V2O5 (Pmmn): calculated and measured properties

Band gap: calculated: PBE 2.06 eV; HSE06 3.73 eV; GW (G₀W₀@r²SCAN) 3.95 eV; r2SCAN 1.65 eV; PBE0 4.49 eV; LDA 1.30 eV | measured: 2.35 eV (optical gap, layered bulk V2O5, optical measurement from earlier literature); 2.1 eV; 2.2 eV (optical gap, orthorhombic, single crystal, optical absorption edge)
Volume: calculated: HSE06 13.82 Å³/atom; PBE 14.37 Å³/atom; PBE0 13.78 Å³/atom; LDA 11.52 Å³/atom | measured: 12.65 Å³/atom (diffraction); 12.91 Å³/atom (diffraction); 12.80 Å³/atom (292 K, diffraction)
Direct gap: calculated: PBE0 4.83 eV; LDA 1.84 eV; r2SCAN 2.17 eV; HSE06 4.07 eV; PBE 2.35 eV | measured: 2.3 eV (smallest direct gap, powder, diffuse reflectance)